* Hf3TiN4 in Pm-3m, #221, ε_[111] = +2.4%, uniaxial: CHGNet 0.3.0 (machine-learned potential) ΔE vs. the undeformed cell 2.347 meV/atom, stress along the uniaxial loading direction (positive for tension) 2.916 GPa
* orthorhombic palladium monogermanide, ε_[100] = +1%, uniaxial: DFT-PBE cell volume per atom 16.6 Å^3/atom; vs measured: unstrained PdGe (Pnma): volume = 15.75 Å³/atom (diffraction)